Calculated properties

Pb₃CdSSe₃ (P4mm), -0.5% (001) biaxial strain by PET-OMat-S (machine-learned potential) -> strain energy E_s 0.525 meV atom⁻¹, mean in-plane stress (negative in compression) -0.609 GPa
Ir-Ni-Cu-Al compound Ir₂NiCuAl₂ (P4mm), -3.6% uniaxial deformation along [110] by PBEsol -> volume per atom 12.4 A^3/atom
CaFePdGe₂ (calcium iron palladium germanide) (I-4m2) by r²SCAN (remark: not the ground state) -> DOS near E_F (about ±0.2 eV) 0.565 states/eV per atom, spin polarization near the Fermi level -21.61 %, Hill shear modulus 40.74 GPa, Young's modulus (Voigt–Reuss–Hill average) 106.4 GPa, C11 151.8 GPa, C12 42.95 GPa
TaCoGe (tantalum cobalt germanide) (P-43m) by PBEsol -> ΔH_f -0.15 eV atom⁻¹
Zr₃O (zirconium oxide) (R-3c), +0.75% uniaxial deformation along [11-20] by PET-OMat-S (machine-learned potential) -> volume per atom 18.1 A^3/atom [lab value: unstrained Zr3O (R-3c): volume 17.83 Å³/atom (diffraction)]
MgZnGa₂Al₂O₈ (Imm2), (001) biaxial strain, ε_∥ = -1.5%, ε_⊥ = 0 by r²SCAN -> strong optical absorption onset E_onset at 10 μm⁻¹ 5.611 eV, 589 nm reflectivity 8.314 %, real refractive index (589 nm) 1.810, 589 nm extinction coefficient 0.000, real refractive index (193 nm) 2.032, 193 nm extinction coefficient 0.241
Mg-Zn compound Mg₇Zn (P-6m2) by HSE12s (remark: doubtful) -> DOS near E_F (about ±0.2 eV) 0.318 states/eV per atom
C₈H₈BrNO₂ (P2₁), at 1 gigapascals by LDA -> calculated band gap 2.29 eV
Mg6GaAl (P4/mmm) by PBEsol -> volume per atom 20.3 A^3/atom
Rb2InBiBr6 (Fm-3m), on the lattice of Rb2InBiI6 by r²SCAN -> median energy of optical transitions 4.557 eV
Pd-Ni-In-Sn compound PdNiInSn (P4mm), -1.2% uniaxial deformation along [001] by LDA -> DOS near E_F (about ±0.2 eV) 0.381 states/eV per atom, mean magnitude of the group velocity on the Fermi surface 6.660 10⁵ m/s
VTi₂Si₂C₅ (P3m1), keeping the NbTi₂Si₂C₅ lattice by PBEsol -> K_0 158 GPa
Lu-Ni-Ir-Al compound Lu₂NiIrAl₄ (Amm2) by r²SCAN -> longest Ni–neighbour distance in the first coordination sphere 3.006 angstrom
Nb-Mo compound Nb₅Mo (Cmmm) by PET-OMat-S (machine-learned potential) -> ΔH_f -0.03 eV atom⁻¹
Ba₂Ge₂AsP₃ (C2) by PBEsol -> volume per atom 25.9 A^3/atom
Mg₂CdZnS₄ (magnesium cadmium zinc sulfide) (Cm) by r²SCAN -> reciprocal of the direction-averaged inverse hole effective mass 0.548 mₑ